First-principles data

HfMoSi4 (P4/mmm) by MACE-MPA-0 (machine-learned potential) -> average volume per atom 14.4 Å3/atom
RuInSn (P4/mbm) by PBEsol -> average volume per atom 19.8 Å3/atom
CoNi4Cu5 (C2/m) by PBEsol -> average volume per atom 10.8 Å3/atom
Ti5Ru4Pd (P4/mmm) by PET-OMat-S (machine-learned potential) -> average volume per atom 14.9 Å3/atom
NiSn4 (Ccce) by r2SCAN -> average volume per atom 22.8 Å3/atom
MgIrRhAl (F-43m) by PBEsol -> average volume per atom 13.8 Å3/atom
In4GaTe4Se (Imm2) by r2SCAN -> average volume per atom 28.4 Å3/atom
ordered Mg0.5Cd0.5S0.5Te0.5 (R3m) by HSE06 -> average volume per atom 29.0 Å3/atom
BaTeO4 (P21/c) by PBEsol -> average volume per atom 16.8 Å3/atom [experiment: volume 16.71 Å³/atom (295 K, diffraction)]
CaV2B6 (Immm) by OFR2 -> average volume per atom 9.6 Å3/atom
Rb3AuBr2 (Immm) by BEEF-vdW -> average volume per atom 45.8 Å3/atom
LaIr2Ge2 (P4/nmm) by PBEsol -> average volume per atom 18.4 Å3/atom
Ba2Sr2O3 (Cmm2) by PBEsol -> average volume per atom 28.2 Å3/atom
BaPb3Ca4Te8 (I4/mmm) by HSE06 -> average volume per atom 34.9 Å3/atom
Pd2PtAl (P4/mmm) by r2SCAN -> average volume per atom 14.6 Å3/atom
TaRu3 (P6_3/mmc) by SOGGA -> average volume per atom 14.2 Å3/atom
PtTaNbS4Se2 (Cm) by HSE06+D3(BJ) -> average volume per atom 18.8 Å3/atom
Ba2Sr3Ca (Amm2) by LDA -> average volume per atom 48.5 Å3/atom
SrMoO4 (Cmcm) by SevenNet-l3i5 (machine-learned potential) -> average volume per atom 17.3 Å3/atom [experiment: SrMoO4 (I41/a): volume 14.71 Å³/atom (diffraction)]
MgHgZn2Te4 (I-4) by PBEsol -> average volume per atom 30.7 Å3/atom
ordered Ga0.6Al0.4As0.8Sb0.2 (Cm) by PBEsol -> average volume per atom 23.9 Å3/atom
Zr2MoO6 (C2/m) by MACE-MPA-0+D3(BJ) (machine-learned potential) -> average volume per atom 11.7 Å3/atom
ordered Mg0.25Cd0.25Hg0.5Te0.375Se0.625 (I4mm) by PET-OMat-S (machine-learned potential) -> average volume per atom 25.6 Å3/atom
Hf2TiSSe5 (P1) by rev-vdW-DF2 -> average volume per atom 23.3 Å3/atom
InGeGaTe3 (P3m1) by MACE-MPA-0 (machine-learned potential) -> average volume per atom 28.1 Å3/atom
Au2Sn (I4/mmm) by PET-OMat-S (machine-learned potential) -> average volume per atom 20.7 Å3/atom
Ag5Cu (P-3m1) by PBEsol -> average volume per atom 15.9 Å3/atom
ordered ZrPtSn0.5Si0.5 (R3m) by HSE06 -> average volume per atom 20.1 Å3/atom
Ba3PbO4 (Amm2) by HSE06+D3 -> average volume per atom 20.2 Å3/atom
YBiO4 (I4_1/amd) by MACE-MPA-0 (machine-learned potential) -> average volume per atom 16.2 Å3/atom
Pb4CdSeS2Te2 (C2/m) by HSE06 -> average volume per atom 28.8 Å3/atom
Ba3Sr3Ir3Al2Ga (Cm) by PET-OMat-S (machine-learned potential) -> average volume per atom 34.7 Å3/atom